lead zirconium titanium oxide (Pb<sub>2</sub>ZrTiO<sub>6</sub>) (space group Amm2, #38) by PBE → computed smallest direct gap 2.247 eV
gallium aluminum phosphide (GaAlP<sub>2</sub>) (space group P3m1, #156), uniaxially strained by +1.5% along [11-20] by PBE (remark: without LO-TO splitting) → highest phonon wavenumber at q = 0 (without LO–TO splitting) 433 1/cm
Ru-Ni-Cu compound RuNiCu<sub>2</sub> (space group R3m, #160) by PBE → lattice constant a 2.607 Å, c 25.17 Å, D<sub>calc</sub> 9.648 g/cc, nearest-neighbor distance averaged over all atoms 2.546 Å
iron niobium sulfide (FeNbS<sub>4</sub>) (space group P-6m2, #187) by PBE+D3(BJ) → cell volume per atom 17.1 Å³ per atom
zirconium indium bismuth telluride (Zr<sub>2</sub>InBiTe<sub>2</sub>) (space group P-4m2, #115) by MACE-MPA-0 (machine-learned potential) → enthalpy of formation -0.56 eV/atom
titanium zirconium nitride (Ti<sub>3</sub>Zr<sub>2</sub>N<sub>5</sub>) (space group R-3m, #166) by MACE-MPA-0 (machine-learned potential) → enthalpy of formation -1.72 eV/atom
Sn2Hf2S7Se (space group P3m1) by HSE06@PBE → computed bandgap 1.29 eV
alpha-Ti (space group P63/mmc) by PBE → density of states N(E) averaged over approximately E<sub>F</sub> ± 0.2 eV 1.043 states/eV per atom, Fermi-surface average of v<sub>F</sub> 2.636 10⁵ m/s, isotropic shear modulus μ (Hill approximation) 35.50 GPa, VRH Young's modulus 96.50 GPa, elastic modulus C<sub>11</sub> 154.1 GPa, elastic modulus C<sub>12</sub> 104.4 GPa; vs experiment: shear modulus 45 GPa (polycrystal, 298 K, commercial purity, grade 1, typical, torsion), Young's modulus 116 GPa (hcp), C11 160 GPa (single crystal), C12 90 GPa (α (hcp), single crystal, 298 K)
pyrite-type MgTe<sub>2</sub> by r²SCAN → reciprocal of the direction-averaged inverse hole effective mass 0.563 mₑ
calcium scandium iron oxide (Ca<sub>3</sub>ScFeO<sub>6</sub>) (space group R-3c, #167) by PBE+U → net magnetic moment μ 0.00 μB per atom
CsRbPdBr<sub>5</sub>F (space group Imm2, #44) by r²SCAN (remark: doubtful) → reciprocal of the direction-averaged inverse hole effective mass 1.152 mₑ
Ag2CeAs2 (space group P-3m1), -1% biaxial strain in the (10-10) plane by PET-OMat-S+D3(BJ) (machine-learned potential) → softest optical mode frequency at q = 0 (negative if unstable) 79.48 1/cm
thorium carbide (ThC<sub>12</sub>) (space group Fm-3m, #225) by AM05 → cell volume per atom 7.2 Å³ per atom
cesium lead chloride (CsPbCl<sub>3</sub>) (space group I4/mcm, #140) by PBE+D3 → computed bandgap 2.17 eV
lead bismuth tantalum oxide (Pb<sub>2</sub>BiTaO<sub>6</sub>) (space group P4/mmm, #123), in the unit cell of Ba<sub>2</sub>BiTaO<sub>6</sub> by LDA → density of states N(E) averaged over approximately E<sub>F</sub> ± 0.2 eV 0.160 states/eV per atom
rock-salt ZnO (space group Fm-3m, #225), uniaxially strained by +2% along [110] by PBEsol+D3 → cell volume per atom 9.5 Å³ per atom; vs experiment: unstrained ZnO (P63mc): volume 11.90 Å³/atom (298 K, diffraction)
potassium manganese vanadium oxide (K<sub>2</sub>MnV<sub>4</sub>O<sub>13</sub>) (space group I4mm, #107) by PBE+U → cell volume per atom 16.6 Å³ per atom
barium strontium titanium oxide (BaSrTi<sub>2</sub>O<sub>6</sub>) (space group Fm-3m, #225), uniaxial strain ∥ [001]: -3%, transverse dimensions constant by PBE → energy relative to the unstrained structure 12.13 meV atom⁻¹, uniaxial stress σ (positive in tension) -10.37 GPa
SnSi<sub>5</sub>C<sub>6</sub> (space group P3m1, #156) by r²SCAN → cell volume per atom 11.2 Å³ per atom
CdHgCl4 (space group C2/m) by GLLB-SC → reciprocal of the direction-averaged inverse hole effective mass 1.405 mₑ
sodium lithium niobium oxide (NaLiNbO<sub>2</sub>) (space group P3m1, #156) by MACE-MPA-0 (machine-learned potential) (remark: without LO-TO splitting) → highest phonon wavenumber at q = 0 (without LO–TO splitting) 479 1/cm
gallium aluminum arsenide (Ga<sub>5</sub>AlAs<sub>6</sub>) (space group R3, #146) by PBE → cell volume per atom 23.9 Å³ per atom
hafnium zirconium sulfide (HfZrS<sub>4</sub>) (space group P2<sub>1</sub>/m, #11) by PBEsol → softest optical mode frequency at q = 0 (negative if unstable) 55.21 1/cm
T-La<sub>2</sub>CuO<sub>4</sub> (space group I4/mmm, #139), +3% equibiaxial strain in (001) by PBE+D3(BJ) → computed bandgap 0.00 eV